Computed values

* Ba2ZrSnO6 (P4/mmm, #123): rigid-ion Morse (force field) bulk modulus 166 GPa
* Co2NiCu (Pmm2, #25), under biaxial strain of -3.6% in the (001) plane: PW91 net moment 0.92 μB per atom
* BiRuAl2O6 (R3, #146): PBE (remark: doubtful: it includes the strain energy of another functional's geometry) energy of formation -1.83 eV per atom
* rock-salt LuTe (Fm-3m): PBE+D3 density of states within about 0.2 eV of the Fermi level 0.557 states/eV per atom, mean Fermi velocity 8.135 10⁵ m/s
* Ge3Cl8 (P2_1/c, #14), +0.8% strain applied along the [010] axis: LDA (remark: doubtful) mean electron mass 1.44 electron masses
* SnSSe (P3m1), on the lattice of ZrSSe: rev-vdW-DF2 calculated band gap 0.57 eV [experiment: SnSSe (alloy, P-3m1): band gap 1.59 eV (nanostructure, diffuse reflectance)]
* cuprite (Cu2O): PBE+D3(BJ) hole mass (harmonic mean over directions) 0.425 m_e [experiment: hole mass 0.575 m_e (cuprite, time-resolved cyclotron resonance)]
* InAlP2 (P3m1, #156), under biaxial strain of +2% in the (11-20) plane: PBE calculated smallest direct gap 1.283 eV [experiment: Al0.5In0.5P (alloy, F-43m): smallest direct gap 2.61 eV (film, 6e+17 carriers per cm³, p-type cladding layer in laser structure, photoreflectance)]
* PtPd3Ni2Si3 (Amm2, #38), -1% strain applied along the [001] axis: PBEsol lattice constant a 3.545 Å, lattice constant b 10.59 Å, lattice constant c 6.210 Å, density 10.20 g/cm³, mean distance to the nearest neighbour 2.356 Å, shortest distance from Pt to its first shell of neighbours 2.372 Å
* TiTaCoAl3 (Amm2), +0.75% biaxial strain in the (010) plane: PET-OMat-S (machine-learned potential) volume 15.1 Å³ per atom
* delta-MoN (P6_3mc, #186): PBE+D3(BJ) density of states within about 0.4 eV of the Fermi level 0.404 states/eV per atom
* Fe13Ge3 (Pm-3m): WC net moment 1.60 μB per atom
* CdZnTe2 (R3m, #160), -2.25% biaxial (0001) strain at constant perpendicular cell length: bond-order (force field) lowest optical phonon at the zone centre (negative if imaginary) 61.61 cm⁻¹
* Sr2ZrTiO6 (Amm2, #38): TPSS (remark: doubtful) calculated band gap 2.44 eV
* 3C-Ag, +3.6% strain applied along the [110] axis: PBE volume 18.0 Å³ per atom [experiment: unstrained Ag (Fm-3m): volume 17.06 Å³/atom (diffraction)]
* NbNi2In (P4/mmm, #123): PW91 density of states within about 0.2 eV of the Fermi level 0.729 states/eV per atom, mean Fermi velocity 3.108 10⁵ m/s
* PbBi2ZrO6 (I-42m, #121): AM05 (remark: doubtful: it includes the strain energy of another functional's geometry) energy of formation -1.38 eV per atom
* BaTiIr6Si4 (P6/mmm, #191): MACE-MPA-0 (machine-learned potential) volume 16.5 Å³ per atom
* SnSi7 (P3m1), on the lattice of GeSi7: PBEsol mean distance to the nearest neighbour 2.336 Å, mean distance from the Sn site to its 4 nearest neighbours 2.482 Å
* Sb2Se2Te (R3m, #160): PBE+D3(BJ) volume 27.9 Å³ per atom [experiment: volume 28.79 Å³/atom (diffraction)]
* TaWVP3 (Cm): PBEsol energy of formation -0.80 eV per atom
* tetragonal PbTiO3 (P4mm, #99), under biaxial strain of -1.6% in the (001) plane: PBEsol lattice constant a 3.813 Å, lattice constant c 4.435 Å, density 7.806 g/cm³, mean distance to the nearest neighbour 1.983 Å, shortest distance from Ti to its first shell of neighbours 1.759 Å, longest distance from Ti to its first shell of neighbours 1.957 Å [experiment: unstrained PbTiO3 (P4mm): density 7.9 g/cm³ (single crystal); unstrained PbTiO3 (tetragonal perovskite (E2_1), P4mm): a = 3.9, c = 4.14 Å]
* HfSi5N8 (I-4, #82): GFN1-xTB (tight binding) bulk modulus 189 GPa
* rutile TiO2 (P4_2/mnm, #136): MACE-MPA-0 (machine-learned potential) lowest optical phonon at the zone centre (negative if imaginary) -111.8 cm⁻¹